crystal	symmetry	system	experiment	theory	remark	result
Sn5C4Si	Cm, monoclinic	-	-	r2SCAN	-	volume 18.0 Å³ per atom
intermetallic Fe3Co4Sn2	P-3m1, trigonal	in the unit cell of Fe3Co4Ge2	-	EV93	-	density of states within about 0.2 eV of the Fermi level 0.623 states/eV per atom; spin polarisation near the Fermi level -41.54 %; largest spin moment on one atom 2.801 μB
intermetallic Ru4Ni	I4/m, tetragonal	-	-	PBEsol	-	density 11.93 g/cm³; mean distance to the nearest neighbour 2.432 Å; lattice constant a 6.781 Å; lattice constant c 2.802 Å; mean distance from the Ru site to its 8 nearest neighbours 2.604 Å
intermetallic Sc6ZnAl5	Cmmm, orthorhombic	-	-	PET-OMat-S (machine-learned potential)	-	shear modulus (Hill average) 36.95 GPa; Young's modulus (Hill average) 95.37 GPa; Poisson's ratio (Hill average) 0.291; longitudinal speed of sound in a polycrystal 6.089 km/s; transverse speed of sound in a polycrystal 3.308 km/s; elastic Debye temperature 409.9 K
C6N4	P-43m, cubic	-	-	rVV10	-	volume 6.6 Å³ per atom
C20H16	P-1, triclinic	at 4.5 GPa	C20H16 (P-1) at ambient pressure: volume = 9.36 Å³/atom (143 K, diffraction)	HSE06+D3	-	volume 7.6 Å³ per atom
intermetallic CoRuAl	I4mm, tetragonal	-	-	revTPSS	-	density of states within about 0.2 eV of the Fermi level 0.660 states/eV per atom; mean Fermi velocity 3.249 10⁵ m/s; spin polarisation near the Fermi level 20.35 %; largest spin moment on one atom 1.439 μB
NbCo2Si (niobium cobalt silicide)	Fm-3m, cubic	-	-	PBEsol	-	energy of formation -0.42 eV per atom
α-Ta2C	P-3m1, trigonal	-	volume = 13.77 Å³/atom (293 K, diffraction)	AM05	-	volume 13.6 Å³ per atom
LiAg2SbSe4	P-42m, tetragonal	-	-	WC	-	calculated smallest direct gap 0.691 eV
Sr2CdH6 (strontium cadmium hydride)	I4/mmm, tetragonal	-	-	r2SCAN	-	mean electron mass 0.45 electron masses
intermetallic TiPtNiHg	I-4m2, tetragonal	-	-	SevenNet-0 (machine-learned potential)	doubtful: it relaxed to a cell whose proportions differ from the given one's by over 8%	elastic constant C44 60.14 GPa; Poisson's ratio (Hill average) 0.405; longitudinal speed of sound in a polycrystal 4.070 km/s; transverse speed of sound in a polycrystal 1.624 km/s; elastic Debye temperature 218.9 K
AgZnGaSe3 (silver zinc gallium selenide)	Cm, monoclinic	-	-	HSEsol	-	calculated band gap 0.95 eV
CuCoSnSe4 (copper cobalt tin selenide)	Imma, orthorhombic	+2% (001) biaxial strain	-	PBEsol+DMFT	-	largest lasting moment of a d shell in the paramagnet 0.157 μB; largest instantaneous moment of a d shell 1.345 μB
Bi2RuTiO6 (bismuth ruthenium titanium oxide)	C2/m, monoclinic	at 4 GPa	-	PET-OMat-S (machine-learned potential)	-	volume 12.5 Å³ per atom
intermetallic La2Ni4ZnGa3	P-4m2, tetragonal	-	-	TPSS	doubtful: it includes the strain energy of another functional's geometry	energy of formation -0.49 eV per atom
CaCuO2 (calcium copper oxide)	Cmmm, orthorhombic	at 4 GPa	-	PBEsol+DMFT	-	largest lasting moment of a d shell in the paramagnet 0.773 μB; largest instantaneous moment of a d shell 0.913 μB
intermetallic TiCu2Pt	P4/mmm, tetragonal	-	-	PET-OMat-S (machine-learned potential)	without LO-TO splitting	top optical phonon 216 cm⁻¹
intermetallic MgNi4Zn3	P4/mmm, tetragonal	-	-	r²SCAN+SOC	-	density of states within about 0.2 eV of the Fermi level 0.270 states/eV per atom
intermetallic Co4FePtNi12	P-1, triclinic	+2% strain along [100], no Poisson relaxation	-	HSE12	-	net moment 1.22 μB per atom
In2Al4N3Sb3	Cm	-	-	PBEsol	-	volume 20.4 Å³ per atom
Sc4SbS3	I4/mmm, tetragonal	-	-	SOGGA	-	density of states within about 0.2 eV of the Fermi level 0.503 states/eV per atom
Hf6AlGaN (hafnium aluminum gallium nitride)	F-43m, cubic	-	-	PET-OMat-S (machine-learned potential)	without LO-TO splitting	top optical phonon 509 cm⁻¹
Hf2MoTiO8 (hafnium molybdenum titanium oxide)	C222, orthorhombic	-	-	PET-OMat-S (machine-learned potential)	-	volume 13.4 Å³ per atom